Magnesium at the sodium position (Mg$_\text{Na}$) in orthorhombic sodium hydrogen difluoride (space group Pnnm) (sublattice concentration 1/8) was studied in r²SCAN, where its unit cell dimension a equals 4.660 Å, its cell parameter along the b axis equals 5.504 Å, its c equals 3.413 Å, its mean dopant-site bond length (CN = 6) equals 2.022 Å and its atomic volume change ΔΩ/Ω$_{0}$ equals 2.026 %.

orthorhombic AgCs2As (space group No. 63) was studied in r²SCAN, where its unit cell dimension a equals 11.18 Å, its cell parameter along the b axis equals 8.195 Å and its c equals 6.460 Å.

Gold at the platinum position (Au$_\text{Pt}$) (4-fold site) in orthorhombic Ca$_{2}$Pt$_{3}$Si$_{4}$Ta (space group C222) (sublattice concentration 1/9) was studied in r²SCAN, where its unit cell dimension a equals 5.840 Å, its cell parameter along the b axis equals 5.850 Å, its c equals 10.54 Å, its mean dopant-site bond length (CN = 4) equals 2.628 Å and its atomic volume change ΔΩ/Ω$_{0}$ equals 0.664 %.

triclinic BiMnO$_{5}$V (space group P$\bar{1}$) was studied in HSE, where its unit cell dimension a equals 5.395 Å, its cell parameter along the b axis equals 6.952 Å and its c equals 7.038 Å. In the lab, it shows a = 6.912, b = 6.991, c = 5.354 Å (X-ray diffraction, on the paper's own axes).

Zirconium at the europium position (Zr$_\text{Eu}$) in tetragonal Al$_{4}$EuIrSi$_{2}$ (space group P4/mmm) (sublattice concentration 1/4) was studied in GGA-PBEsol, where its unit cell dimension a equals 4.148 Å, its c equals 8.195 Å and its atomic volume change ΔΩ/Ω$_{0}$ equals -0.794 %.

Within r²SCAN, triclinic BBaS$_{3}$ (space group P1) is found to have a unit cell dimension a of 4.429 Å, a cell parameter along the b axis of 6.693 Å and a c of 9.446 Å.

Li substituting for Nb in NbIr3 (space group Pm-3m) (1 in 8) was studied in r²SCAN, where its unit cell dimension a equals 3.887 Å, its mean dopant-site bond length (CN = 12) equals 2.748 Å and its atomic volume change ΔΩ/Ω$_{0}$ equals -0.931 %.

tetragonal Cr$_{2}$Pd$_{9}$Sb (space group P4/mmm) was studied in r²SCAN, where its unit cell dimension a equals 3.948 Å and its c equals 11.73 Å.

Within r²SCAN, germanium at the indium position (Ge$_\text{In}$) in orthorhombic indium niobate (space group Pnc2) (sublattice concentration 1/4) is found to have a unit cell dimension a of 5.143 Å, a cell parameter along the b axis of 4.767 Å, a c of 5.735 Å, a mean dopant-site bond length (CN = 6) of 1.965 Å and an atomic volume change ΔΩ/Ω$_{0}$ of -3.643 %.

monoclinic AsBeGeP (space group Cc) was studied in r²SCAN, where its unit cell dimension a equals 7.485 Å, its cell parameter along the b axis equals 7.485 Å and its c equals 6.490 Å.

monoclinic BiTe$_{2}$ (space group C2/m) was studied in r²SCAN+D3(BJ), where its unit cell dimension a equals 18.30 Å, its cell parameter along the b axis equals 4.433 Å and its c equals 13.24 Å.

orthorhombic GeSi (space group Amm2) ((10$\bar{1}$0) biaxial strain, ε$_{∥}$ = +1.5%) was studied in GGA-PBEsol, where its unit cell dimension a equals 13.06 Å, its cell parameter along the b axis equals 3.981 Å and its c equals 6.744 Å.